Simulation summary

## BeNi3 (space group Pm-3m, No. 221), no spin
PBE results
atomic volume: 10 Å³ per atom

## Si:As (33.5 nm, 3×10²⁰ cm⁻³) on Si:B (5×10¹⁸ cm⁻³) annealed for 0.0046 s at 1250 °C with 5× interstitials
VASP (r2SCAN) with the Fermi model results
drive-in distance: 8.24 nm
sheet rho: 170 Ω/sq
junction steepness: 1.68 nm/decade
N_active at the surface: 22.2 10¹⁹ cm⁻³

## hcp Hf
r2SCAN results
net magnetic moment μ: 0.0 μB/atom

## CGd2I2 (space group P-3m1, No. 164)
r2SCAN+rVV10 results
atomic volume: 28 Å³ per atom

## 10^19.6 cm⁻³ Li-doped SnS from growth at 450 °C and anion share 1
HSE (33% exact exchange) defect energies in mass action results
remark: in holes, at the solubility limit
log10 of the doping limit in cm⁻³: 19.83

## AlCoO3 (space group R-3, No. 148)
r2SCAN+U results
formation energy from the elements: -2.3 eV per atom

## CsSe6Ta3 (space group P31m, No. 157)
PBE results
formation energy from the elements: -0.9 eV per atom

## NaYTiO4 (space group P-421m)
r2SCAN results
net magnetic moment μ: 0.0 μB/atom

## Hf9N12Sc2 (space group R-3m, No. 166)
r2SCAN results
formation energy from the elements: -1.9 eV per atom

## Ag2Th (space group P6/mmm, No. 191)
PBE results
atomic volume: 23 Å³ per atom
experimental value: volume 22.65 Å³/atom (diffraction)

## Si: silicon with 1 C and 2 In added, and 2 Si removed, structure c57043
Our DFT code (PBEsol) results
energy difference ΔE with respect to the starting configuration: -1.80 eV

## eulytite (Bi4O12Si3)
r2SCAN results
self-trapping energy EST of a hole: 0.26 eV
separation between the STH level and the top of the valence band: 0.82 eV